First-principles data

Within r2SCAN+rVV10, yttrium iridium antimonide (Y10IrSb5) (Pmc21) is found to have a states at the Fermi level of 0.61 per eV per atom. Within r2SCAN+SOC, Rb4B9Se9 (P-1) is found to have a r2SCAN gap with the coupling of 2.67 eV. Within r2SCAN, titanium osmium germanide (TiOsGe) (Ima2) is found to have a nearest neighbours (Os–Ge) of 2.45 Å and a nearest neighbours (Ti–Ge) of 2.64 Å. lead vanadium oxide (PbV2O6) (C2/m) was studied in HSE06, where its theoretical least direct gap equals 3.39 eV, its theoretical band gap with spin-orbit coupling equals 3.31 eV and its theoretical least direct gap with spin-orbit coupling equals 3.33 eV. In experiments on PbV2O6 (Pnma), the band gap is 2.6 eV. 2H-PbI2 (P-3m1) was studied in r2SCAN+rVV10, where its distance to the next valence band equals 0.69 eV. Within r2SCAN, the Ba-Sr-Zn compound Ba2Sr3Zn2 (Cmmm) is found to have an absorption of a small sphere in water (400 to 700 nm) of 46 μm²/μm³ and an absorption of a small sphere in water (700 to 1350 nm) of 8.0 μm²/μm³. Within r2SCAN+rVV10, Rb2Ce2S5 (Cmce) is found to have a shear modulus of 20.6 GPa, a Young's modulus of 53.7 GPa, a Poisson ratio of 0.30, a density of 4.29 g/cm³, a hydrostatic bulk modulus of 44.8 GPa and a universal anisotropy index of 1.3. Ca5MnO6 (C2/m) was studied in r2SCAN+U, where its mean Bader charge (Ca) equals 1.52 e, its mean Bader charge (Mn) equals 1.45 e and its mean Bader charge (O) equals -1.51 e. the V-Cr-Ni compound V4CrNi (P4/mmm) was studied in r2SCAN, where its energy of formation equals 0.0 eV/atom. zirconium rhodium phosphide (ZrRhP) (Pnma) was studied in r2SCAN, where its field gradient Vzz (P) equals 2.73 ×10²¹ V/m² and its field gradient's asymmetry (P) equals 0.09. Within r2SCAN, TiV2Rh5 (Pbam) is found to have a volume of 14 Å³/atom. sodium zirconium iodide (Na2ZrI6) (R-3) was studied in r2SCAN+rVV10, where its hole mass (in the ab plane) equals 1.9 m_e and its hole mass (along c) equals 0.39 m_e. Ge14Si17P (Pm) was studied in r2SCAN, where its mean Bader basin volume (Ge) equals 22.8 Å³, its mean Bader basin volume (Si) equals 19.3 Å³ and its mean Bader basin volume (P) equals 26.6 Å³. C4H2O4N2 (P21/c) was studied in r2SCAN+rVV10, where its electrons per atom (filled shells, C 2p) equals 1.9, its band centre from the valence band top (filled shells, C 2p) equals -6.36 eV, its electrons per atom (filled shells, H 1s) equals 0.5, its band centre from the valence band top (filled shells, H 1s) equals -7.60 eV, its electrons per atom (filled shells, O 2p) equals 4.6 and its band centre from the valence band top (filled shells, O 2p) equals -2.96 eV. Within r2SCAN+rVV10, C8H18Cl2N2O2Zn (P-1) is found to have a volume of 9 Å³/atom. Ti5Nb3 (Pmm2) was studied in r2SCAN, where its energy of formation equals 0.1 eV/atom. scandium zirconium sulfide (Sc4Zr2S9) (P-3c1) was studied in r2SCAN, where its mean Bader charge (Sc) equals 1.86 e, its mean Bader charge (Zr) equals 1.99 e and its mean Bader charge (S) equals -1.27 e. radium copper neptunium sulfide (Ra2Cu2NpS5) (C2/m) was studied in r2SCAN shifted to the HSE06 gap, where its refractive index at 589 nm (nearly perpendicular to the bc plane) equals 2.61, its refractive index at 589 nm (at 10° from c) equals 3.13 and its refractive index at 589 nm (along b) equals 3.20. Within r2SCAN, calcium rhodium arsenide (CaRh4As12) (Im-3) is found to have a reflectance (450 nm) of 52 %, a reflectance (550 nm) of 52 %, a reflectance (633 nm) of 47 % and a reflectance (650 nm) of 47 %. Within r2SCAN+U, KU2(PO4)3 (R-3c) is found to have a sizes of spin moments (with spin-orbit coupling, U) of 1.59 μB and a net spin moment (with spin-orbit coupling) of 3.79 μB per formula unit. Within r2SCAN, the Fe-Rh-Zn compound Fe3Rh4Zn (R-3m) is found to have a mean Bader charge (Fe) of 0.71 e, a mean Bader charge (Rh) of -0.63 e and a mean Bader charge (Zn) of 0.39 e. Within r2SCAN, yttrium silver cadmium fluoride (YAgCdF6) (P42nm) is found to have an electron density of states mass of 0.56 m_e, an effective density of conduction states at 300 K of 1.1e+19 per cm³, a distance to the next conduction band of 1.18 eV, a hole mass of 7.0 m_e, a hole density of states mass of 22 m_e and an effective density of valence states at 300 K of 2.7e+21 per cm³. mercury indium gallium telluride (HgInGaTe4) (I-4) was studied in HSE06, where its theoretical band gap equals 1.4 eV. Within r2SCAN+rVV10, strontium lead chloride (Sr3PbCl8) (I4/mmm) is found to have an electrons per atom (filled shells, Pb 6s) of 2.0, a band centre from the valence band top (filled shells, Pb 6s) of -5.68 eV, an electrons per atom (filled shells, Pb 6p) of 1.2, an electrons per atom (filled shells, Cl 3p) of 5.7 and a band centre from the valence band top (filled shells, Cl 3p) of -1.51 eV.